DFT results

[MACE-MPA-0 (machine-learned potential)] LaAsTe3 (P21/m, monoclinic), uniaxial ε_[100] = +3%, ε⊥ = 0 (remark: doubtful: it relaxed to a cell whose proportions differ from the given one's by over 8%): energy relative to the unstrained cell = 6.764 meV/atom, uniaxial stress, positive in tension = 2.233 GPa
[DFT-PBE] gallium arsenide (P63mc, hexagonal), using the InAs cell parameters (remark: without LO-TO splitting): highest zone-center phonon frequency = 195 cm-1; vs experiment: unstrained GaAs (F-43m): highest zone-centre phonon 269 cm⁻¹ (far-infrared ellipsometry)